Calculated properties

1. Y₂Rb₂S₃O [Pm, monoclinic]: PBE0@PBE calculated energy gap 4.05 eV
2. 4H-metallic silver [P6₃/mmc, hexagonal]: PBE+D3(BJ) calculated energy gap 0.00 eV; vs measured: Ag (Fm-3m): band gap 0 eV (a metal, no gap)
3. ZrTiBa₂O₆ [P4/mmm, tetragonal], under 6 GPa pressure: GLLB-SC calculated energy gap 3.99 eV; vs measured: ZrTiBa2O6 (alloy, Pm-3m) at ambient pressure: band gap 3.3 eV (diffuse reflectance)
4. CuInAsCl [R3m]: GGA-PBEsol (remark: doubtful: the gap is so narrow that the bands may be crossed or inverted) calculated energy gap 0.05 eV
5. SnVS₄ [P3m1, trigonal], biaxial ε∥ = -0.5%, (0001) plane: PBE+D3(BJ) calculated energy gap 0.00 eV
6. moly disulfide, ultrathin sheet, in the unit cell of MoSe₂: DFT-LDA calculated energy gap 0.90 eV
7. Mn₂RbKO₃ [R-3m, rhombohedral], under 3 GPa pressure: HSE06 hybrid DFT calculated energy gap 0.00 eV
8. Cd₂SSe [P-4m2, tetragonal], uniaxial [100] strain of -1%: HSE06@PBE calculated energy gap 1.47 eV
9. Hf₂HF [P-4m2, tetragonal], under 6 GPa pressure: AM05 calculated energy gap 0.00 eV
10. Ti₃TaSi₃Ge [Pmm2, orthorhombic], biaxial ε∥ = +1.2%, (001) plane: GGA-PBEsol calculated energy gap 0.00 eV
11. tantalum digermanide [I4/mmm, tetragonal]: r2SCAN meta-GGA calculated energy gap 0.00 eV; vs measured: TaGe2 (C40, P6222): band gap 0 eV (a metal, no gap)
12. BiGaSc₂O₆ [Cm, monoclinic]: HSEsol calculated energy gap 3.10 eV
13. Si₃As₄ [P31c, trigonal]: GLLB-SC calculated energy gap 0.66 eV
14. rhombohedral dibismuth triselenide [R-3m, rhombohedral]: GGA-PBE (remark: doubtful: the gap is so narrow that the bands may be crossed or inverted) calculated energy gap 0.13 eV; vs measured: band gap 0.2 eV (trigonal layered, optical measurement)
15. CoNi2Cu3Sn2 [Pm]: DFT-LDA calculated energy gap 0.00 eV
16. ZnSnCd₂O₄ [Pmm2, orthorhombic]: DFT-LDA calculated energy gap 0.86 eV
17. Pb2ScNbO6 [Amm2], +1.5% uniaxial strain along [100]: GLLB-SC calculated energy gap 4.34 eV; vs measured: unstrained Pb2ScNbO6 (alloy, Pm-3m): band gap 3.2 eV (optical absorption edge)
18. lanthanum copper oxysulfide [P4/nmm, tetragonal]: GW (G₀W₀@PBE) calculated energy gap 2.50 eV; vs measured: optical gap 3.1 eV (reflectivity)
19. BeIBr [Ima2, orthorhombic], biaxial ε∥ = -2.4%, (001) plane: r2SCAN+D3(BJ) calculated energy gap 4.86 eV
20. SnZrBa₂O₆ [Fm-3m, cubic]: HSEsol calculated energy gap 5.29 eV; vs measured: BaZr0.5Sn0.5O3 (alloy, Pm-3m): band gap 4.2 eV (UV-vis diffuse reflectance at room temperature)
21. ScTaMn4 [P-6m2], +2.4% biaxial strain in the (0001) plane, other dimensions held: r2SCAN+rVV10 calculated energy gap 0.00 eV
22. AlGa₃P₂As₂ [Pmm2, orthorhombic], uniaxial [001] strain of +2%: PBE+D3 calculated energy gap 0.98 eV
23. SnPb₄SeTe₄ [Imm2, orthorhombic]: LAK calculated energy gap 0.81 eV
24. In₅PAs₄ [I-4, tetragonal]: AM05 calculated energy gap 0.00 eV